Computed values

Q: What does r2SCAN+SOC give for orthorhombic HfPt3Zr4N2 in Fmmm, No. 69?
A: The volume is 16.8 Å3/atom.

Q: What does DFT-r2SCAN give for tetragonal AlLaZnIn2 in I-4m2, No. 119?
A: The volume is 23.7 Å3/atom.

Q: What does DFT-HSE06 give for tetragonal Mg3ZnO4 in P4/nmm, No. 129?
A: The calculated bandgap is 4.43 eV.

Q: What does DFT-HSE06 give for GaAl3SbAs3 in Pmm2?
A: The bulk modulus K is 69 GPa.

Q: What does DFT-PBEsol give for monoclinic Gd4O4SeS in C2/m, No. 12?
A: The calculated density is 7.813 g/cm3, the average nearest-neighbor distance is 2.413 angstrom, the lattice constant a is 14.97 angstrom, the lattice constant b is 3.836 angstrom, the length of lattice vector c is 6.644 angstrom and the angle β between the conventional lattice vectors a and c is 116.3 deg.

Q: What does DFT-PBEsol give for Sc2InGaN4 in Cmmm (+1.2% biaxial strain in the (100) plane)?
A: The volume is 11.3 Å3/atom.

Task: estimate the r2SCAN+SOC result for orthorhombic ReRh2 in Cmcm, No. 63 (+2% biaxial strain in the (010) plane).
Answer: electronic density of states near the Fermi level (within about 0.2 eV) 0.651 states/eV per atom, E(ε) − E(0) 21.68 meV/atom and half-trace of the in-plane stress tensor (compression negative) 11.97 GPa

Q: What does rVV10 give for hexagonal WNbS2Se2 in P-6m2, No. 187?
A: The calculated bandgap is 0.00 eV.

Q: What does PET-MAD-S 1.6 (machine-learned potential) give for tetragonal FrRb2TaO4 in I-42m, No. 121 (-1% biaxial strain in the (001) plane)?
A: The volume is 23.9 Å3/atom.

Q: What does MACE-MPA-0 (machine-learned potential) give for hexagonal Y3Pt2CuAl3 in P-62m, No. 189?
A: The c44 is 64.24 GPa, the VRH Poisson's ratio is 0.306, the isotropic aggregate VP is 4.482 km s⁻¹, the polycrystalline shear wave velocity is 2.370 km s⁻¹ and the Debye characteristic temperature from elastic data is 290.9 K.

Task: estimate the SevenNet-l3i5 (machine-learned potential) result for trigonal Ta2Mo in P-3m1, No. 164.
Answer: bulk modulus K 220 GPa

Q: What does GW (G0W0@r2SCAN) give for trigonal MgBe2N2 in P-3m1, No. 164?
A: The calculated bandgap is 5.95 eV.

Q: What does DFT-HSE06 give for In2AlNAs2 in P3m1 (remark: without LO-TO splitting)?
A: The highest phonon wavenumber at q = 0 (without LO–TO splitting) is 697 1/cm.

Q: What does WC give for hexagonal ZnTe in P6422, No. 181 (+1.2% biaxial strain in the (11-20) plane)?
A: The volume is 25.2 Å3/atom.
When unstrained ZnTe (F-43m) is measured, the volume is 28.22 Å³/atom (diffraction).

Task: estimate the mBEEF result for cubic Ti3Ge in Pm-3n, No. 223.
Answer: formation energy from the elements -0.42 eV atom⁻¹

Q: What does MACE-MPA-0 (machine-learned potential) give for rhombohedral ScTiP2 in R-3m, No. 166?
A: The bulk modulus K is 122 GPa.

Q: What does PET-OMat-S (machine-learned potential) give for trigonal NbTa2W3 in P-3m1, No. 164?
A: The c44 is 71.64 GPa, the VRH Poisson's ratio is 0.368, the isotropic aggregate VP is 4.466 km s⁻¹, the polycrystalline shear wave velocity is 2.038 km s⁻¹ and the Debye characteristic temperature from elastic data is 265.7 K.

Q: What does OFR2 give for tetragonal CoCuAl2 in P4/mmm, No. 123 (on the lattice of TiCuAl2)?
A: The net magnetic moment μ is 0.17 μB/atom.

Task: estimate the DFT-PBEsol result for triclinic Mg5ZnS2Se2Te2 in P1, No. 1.
Answer: average electron effective mass 0.19 m_e

Q: What does M06 give for triclinic CdGaAlSe3Te in P1, No. 1 (on the lattice of CdInAlSe3Te)?
A: The calculated direct band gap is 2.791 eV.

Task: estimate the DFT-PBEsol result for CdZn3Hg2S5Se in Cm.
Answer: polycrystalline shear wave velocity 1.945 km s⁻¹ and Debye characteristic temperature from elastic data 230.8 K

Task: estimate the MACE-MPA-0 (machine-learned potential) result for tetragonal CoRu3Ni4 in P4/mmm, No. 123.
Answer: VRH shear modulus G 113.2 GPa, polycrystalline Young's modulus (Hill) 294.2 GPa, c11 381.6 GPa, c12 173.8 GPa, c13 191.8 GPa and c33 333.7 GPa

Q: What does MACE-MPA-0 (machine-learned potential) give for W3Nb in Pm-3n?
A: The volume is 16.9 Å3/atom.

Q: What does vdW-DF3-opt2 give for tetragonal YAu5As in P4/mmm, No. 123?
A: The calculated bandgap is 0.00 eV.

Q: What does Tersoff (force field) give for B3 ZnO (+2.4% uniaxial strain along [001])?
A: The E(ε) − E(0) is 2.661 meV/atom and the uniaxial stress (tension positive) is 3.239 GPa.

Task: estimate the HSEsol result for tetragonal TiCo3Zn2 in P4/mmm, No. 123.
Answer: calculated bandgap 0.00 eV

Q: What does RPA@r2SCAN give for monoclinic BaAu2SnS2Se2 in C2, No. 5?
A: The formation energy from the elements is -0.86 eV atom⁻¹.

Task: estimate the DFT-r2SCAN result for rhombohedral YSbO3 in R3m, No. 160 (at 1.5 GPa).
Answer: static relative permittivity 8.2

Q: What does DFT-PBEsol give for monoclinic HfSi4C5 in Cm, No. 8?
A: The lowest optical-branch frequency at the BZ center (negative for an imaginary mode) is 119.5 1/cm.

Q: What does PET-OMat-S (machine-learned potential) give for tetragonal HfZr3Pd2 in P4mm, No. 99?
A: The volume is 20.0 Å3/atom.

Q: What does evGW0@r2SCAN give for Ba2NF in R-3m (at 6 GPa)?
A: The calculated bandgap is 1.72 eV.

Q: What does DFT-r2SCAN give for tetragonal In5As4Sb in I-4m2, No. 119 (+2.4% uniaxial strain along [001])?
A: The lattice constant a is 4.354 angstrom, the length of lattice vector c is 31.66 angstrom, the calculated density is 5.508 g/cm3, the average nearest-neighbor distance is 2.679 angstrom, the distance from antimony to the closest atom in its first coordination shell is 2.800 angstrom and the longest Sb–neighbour distance in the first coordination sphere is 2.800 angstrom.